{"compound": "titanite-type CaSi2O5", "space_group": "C2/c", "method": "hybrid DFT (HSE06)", "volume per atom [Å³/atom]": 10, "observed": "volume 10.00 Å³/atom (diffraction)"}
{"compound": "cubic Co2FeGa", "space_group": "Fm-3m", "method": "r2SCAN+rVV10", "cohesive energy per atom [eV atom⁻¹]": 4.75}
{"compound": "orthorhombic Cs2CdSn3Se8", "space_group": "P2_12_12_1", "method": "BEEF-vdW", "formation energy per atom [eV atom⁻¹]": -0.7}
{"compound": "demicheleite-(I) (BiSI)", "space_group": "Pnma", "system": "structure relaxed with r2SCAN+rVV10", "method": "G0W0@r2SCAN", "theoretical electronic band gap [eV]": 2.7, "observed": "optical gap 1.56 eV (light polarised E parallel to c)"}
{"compound": "La2ZrS5", "space_group": "Pnma", "method": "vdW-DF3-opt2", "theoretical electronic band gap [eV]": 1.1}
{"compound": "szomolnokite (FeSO4·H2O)", "method": "r2SCANh, Reuss's bound, as under hydrostatic pressure", "bulk modulus [GPa]": 48, "observed": "bulk modulus 45 GPa (high-pressure diffraction)"}
{"compound": "monoclinic Na2ZnGe2S6", "space_group": "Cc", "method": "OFR2", "formation energy per atom [eV atom⁻¹]": -0.8}
{"compound": "LiInS2", "space_group": "Pna21", "method": "LAK", "volume per atom [Å³/atom]": 23, "observed": "volume 22.43 Å³/atom (diffraction)"}
{"compound": "sanbornite (BaSi2O5)", "method": "r2SCANh", "lattice constant a [Å]": 13.538, "b lattice parameter [Å]": 7.687, "unit-cell edge length c [Å]": 4.628, "observed": "a = 13.512, b = 7.69, c = 4.634 Å (diffraction, on the paper's own axes)"}
{"compound": "tetragonal Hf3Ge2", "space_group": "P4/mbm", "method": "revTPSS", "volume per atom [Å³/atom]": 18}
{"compound": "rock-salt RbF", "space_group": "Fm-3m", "method": "hybrid DFT (HSE06)", "formation energy per atom [eV atom⁻¹]": -2.7, "observed": "formation enthalpy -133 kcal/mol (298 K)"}
{"compound": "cubic Laves phase ScIr2", "method": "vdW-DF2", "lattice constant a [Å]": 7.578, "observed": "a = 7.346 Å (C15 Cu2Mg type)"}